First-principles data

- K2NiF4-type Sr2VO4, -1% isotropic strain within the (100) plane: r²SCAN c 12.61 Å, ρ_calc 5.310 g/cc, mean nearest-neighbour (NN) spacing 2.084 Å, minimum distance from Sr to its nearest neighbors 2.465 Å, d_max from Sr to its first coordination shell 2.687 Å, strain along the (100) plane normal 0.742 %; vs experiment: unstrained Sr2VO4 (K2NiF4 type, I4/mmm): a = 3.837, c = 12.576 Å (powder, X-ray and neutron diffraction)
- TiMoRu2 in P4/mmm, +1.6% isotropic strain within the (100) plane: r²SCAN c 6.652 Å, ρ_calc 9.675 g/cc, mean nearest-neighbour (NN) spacing 2.655 Å, minimum distance from Ti to its nearest neighbors 2.620 Å, d_max from Ti to its first coordination shell 2.620 Å, strain along the (100) plane normal -1.180 %
- MnCu3Zn4 in P4/mmm, -0.75% biaxial strain in the (100) plane: GGA-PBEsol c 13.55 Å, ρ_calc 8.523 g/cc, mean nearest-neighbour (NN) spacing 2.547 Å, minimum distance from Zn to its nearest neighbors 2.542 Å, d_max from Zn to its first coordination shell 2.722 Å, strain along the (100) plane normal 0.875 %
- Lu2WMo in P4mm, -1% isotropic strain within the (100) plane: r²SCAN c 7.931 Å, ρ_calc 12.32 g/cc, mean nearest-neighbour (NN) spacing 2.833 Å, minimum distance from Lu to its nearest neighbors 2.972 Å, d_max from Lu to its first coordination shell 3.630 Å, strain along the (100) plane normal 0.397 %
- KAg3F6 in Cmmm: r²SCAN (remark: doubtful) c 3.584 Å
- C8H28F6N2O4V2 in P-1, at 1 GPa: r²SCAN+D3(BJ) (remark: doubtful: two programs disagree under rVV10) c 8.716 Å; vs experiment: C8H28F6N2O4V2 (P-1): a = 7.012, b = 8.119, c = 9.047 Å (single crystal, single-crystal X-ray diffraction, on the paper's own axes)
- okayamalite (Ca2B2SiO7), -1% uniaxial deformation along [100]: r²SCAN c 4.829 Å, ρ_calc 3.310 g/cc, mean nearest-neighbour (NN) spacing 1.635 Å, minimum distance from B to its nearest neighbors 1.386 Å, d_max from B to its first coordination shell 1.585 Å, average transverse strain 0.255 %; vs experiment: unstrained Ca2B2SiO7 (P-421m): a = 7.125, c = 4.818 Å (diffraction)
- mercury telluride (HgTe) in P-3m1: rev-vdW-DF2 (remark: doubtful) c 7.305 Å
- tantalum disulfide (TaS2) in R-3m, +1.2% uniaxial deformation along [11-20]: r²SCAN+D3(BJ) c 35.80 Å, ρ_calc 6.899 g/cc, mean nearest-neighbour (NN) spacing 2.464 Å, minimum distance from S to its nearest neighbors 2.464 Å, d_max from S to its first coordination shell 2.470 Å, average transverse strain -0.248 %; vs experiment: unstrained TaS2 (6R, R-3m): a = 3.335, c = 35.85 Å; unstrained TaS2 (hexagonal): density 6.86 g/cm³ (298 K)
- tetragonal BaO2 in I4/mmm: GGA-PBEsol (remark: doubtful) c 6.802 Å, closest interatomic contact involving barium 2.661 Å; vs experiment: a = 3.816, c = 6.851 Å (C11, tetragonal)
- C10H24P2O4 in C2/m, external pressure of 2 GPa: r²SCAN+D3(BJ) (remark: doubtful) c 7.943 Å
- tin diselenide (SnSe2) in R-3m, +1% uniaxial deformation along [11-20]: HSE06+D3 c 19.38 Å, ρ_calc 5.607 g/cc, mean nearest-neighbour (NN) spacing 2.691 Å, minimum distance from Se to its nearest neighbors 2.691 Å, d_max from Se to its first coordination shell 2.707 Å, average transverse strain -0.281 %; vs experiment: unstrained SnSe2 (trigonal, P-3m1): density 6.01 g/cm³
- scheelite SrWO4 in I41/a, -3.6% biaxial strain in the (110) plane: HSE c 11.57 Å, ρ_calc 6.510 g/cc, mean nearest-neighbour (NN) spacing 1.906 Å, minimum distance from Sr to its nearest neighbors 2.522 Å, d_max from Sr to its first coordination shell 2.687 Å, strain along the (110) plane normal 3.111 %; vs experiment: unstrained SrWO4 (scheelite type, I41/a): a = 5.4, c = 11.91 Å; unstrained SrWO4 (tetragonal, I41/a): density 6.372 g/cm³ (X-ray)
- BaCrO4 in I41/a, -1% uniaxial strain along [100]: r²SCAN c 13.25 Å, ρ_calc 4.467 g/cc, mean nearest-neighbour (NN) spacing 1.840 Å, minimum distance from Cr to its nearest neighbors 1.655 Å, d_max from Cr to its first coordination shell 1.658 Å, average transverse strain 0.435 %; vs experiment: unstrained BaCrO4 (orthorhombic, barite type, Pnma): density 4.498 g/cm³
- FeIr4Si2 in R-3m: GGA-PBEsol (remark: doubtful) c 20.19 Å
- TaW2S4Se2 in P3m1: rev-vdW-DF2 (remark: doubtful) c 19.40 Å
- LaIrAs in I41md, -4.5% uniaxial deformation along [100]: r²SCAN c 15.24 Å, ρ_calc 10.28 g/cc, mean nearest-neighbour (NN) spacing 2.697 Å, minimum distance from La to its nearest neighbors 3.181 Å, d_max from La to its first coordination shell 3.388 Å, average transverse strain 1.607 %
- α-cristobalite germanium dioxide in P41212, -1% uniaxial deformation along [100]: HSE c 7.230 Å, ρ_calc 3.736 g/cc, mean nearest-neighbour (NN) spacing 1.736 Å, minimum distance from Ge to its nearest neighbors 1.735 Å, d_max from Ge to its first coordination shell 1.738 Å, average transverse strain 0.127 %; vs experiment: unstrained GeO2 (amorphous): density 3.647 g/cm³; unstrained GeO2 (α-cristobalite type, P41212): a = 4.99, c = 7.06 Å
- Na2OsCl6 in R-3, -1.5% isotropic strain within the (0001) plane: r²SCAN+rVV10 c 16.62 Å, ρ_calc 3.597 g/cc, mean nearest-neighbour (NN) spacing 2.429 Å, minimum distance from Os to its nearest neighbors 2.342 Å, d_max from Os to its first coordination shell 2.342 Å, strain along the (0001) plane normal 1.202 %
- Cd4IrAuIn2 in P-6m2: r²SCAN (remark: doubtful) c 8.837 Å
- Ti2CoCuAl4 in R-3m, -1% isotropic strain within the (11-20) plane: r²SCAN c 20.51 Å, ρ_calc 4.854 g/cc, mean nearest-neighbour (NN) spacing 2.493 Å, minimum distance from Cu to its nearest neighbors 2.656 Å, d_max from Cu to its first coordination shell 2.915 Å, strain along the (11-20) plane normal 1.384 %
- LiTiPb2O6 in R3, -3% uniaxial deformation along [1-100]: r²SCAN c 14.81 Å, ρ_calc 7.524 g/cc, mean nearest-neighbour (NN) spacing 2.007 Å, minimum distance from Pb to its nearest neighbors 2.123 Å, d_max from Pb to its first coordination shell 2.370 Å, average transverse strain 1.025 %
- Al6C3N2 in R-3m, -1% uniaxial deformation along [1-100]: r²SCAN c 40.24 Å, ρ_calc 3.068 g/cc, mean nearest-neighbour (NN) spacing 1.895 Å, minimum distance from Al to its nearest neighbors 1.816 Å, d_max from Al to its first coordination shell 2.005 Å, average transverse strain 0.246 %; vs experiment: unstrained Al6C3N2 (R-3m): a = 3.248, c = 40.03 Å (X-ray diffraction), density 3.04 g/cm³
- MnMo7 in P4/mmm, -0.8% isotropic strain within the (100) plane: GGA-PBEsol c 6.125 Å, ρ_calc 10.27 g/cc, mean nearest-neighbour (NN) spacing 2.655 Å, minimum distance from Mn to its nearest neighbors 2.651 Å, d_max from Mn to its first coordination shell 2.680 Å, strain along the (100) plane normal 0.732 %
- chalcopyrite AgGaS2 in I-42d: HSE (remark: doubtful: two programs disagree under PBEsol) c 10.46 Å; vs experiment: c = 10.304 Å
- AlBSb2 in R3m, +0.75% isotropic strain within the (10-10) plane: r²SCAN c 40.71 Å, ρ_calc 4.870 g/cc, mean nearest-neighbour (NN) spacing 2.419 Å, minimum distance from Sb to its nearest neighbors 2.289 Å, d_max from Sb to its first coordination shell 2.697 Å, strain along the (10-10) plane normal -0.397 %
- LiNi2Al in P4/mmm: r²SCAN (remark: doubtful) c 5.567 Å
- Sr3Ca5Ni2S12 in R32, -1.6% biaxial strain in the (11-20) plane: r²SCAN c 13.28 Å, ρ_calc 3.371 g/cc, mean nearest-neighbour (NN) spacing 2.537 Å, minimum distance from Ca to its nearest neighbors 2.724 Å, d_max from Ca to its first coordination shell 3.659 Å, strain along the (11-20) plane normal 1.373 %
- palladium trifluoride (PdF3) in R-3c: r²SCAN (remark: doubtful) c 14.22 Å; vs experiment: c = 14.22 Å (DO12)
- mercuric bromide (HgBr2) in Cmc21, external pressure of 1.5 GPa: r²SCAN+D3(BJ) c 12.16 Å; vs experiment: HgBr2 (Cmc21): a = 4.628, b = 6.802, c = 12.476 Å (diffraction, on the paper's own axes)
- rhombohedral perovskite potassium niobate, +1% isotropic strain within the (10-10) plane: GGA-PBEsol c 7.015 Å, ρ_calc 4.604 g/cc, mean nearest-neighbour (NN) spacing 2.068 Å, minimum distance from O to its nearest neighbors 1.881 Å, d_max from O to its first coordination shell 2.174 Å, strain along the (10-10) plane normal -0.794 %; vs experiment: unstrained KNbO3 (perovskite type): density 4.62 g/cm³ (X-ray cell volume)
- MnPt9Au2 in P4/mmm, -1.5% biaxial strain in the (100) plane: GGA-PBEsol c 11.66 Å, ρ_calc 20.35 g/cc, mean nearest-neighbour (NN) spacing 2.719 Å, minimum distance from Mn to its nearest neighbors 2.672 Å, d_max from Mn to its first coordination shell 2.778 Å, strain along the (100) plane normal 2.029 %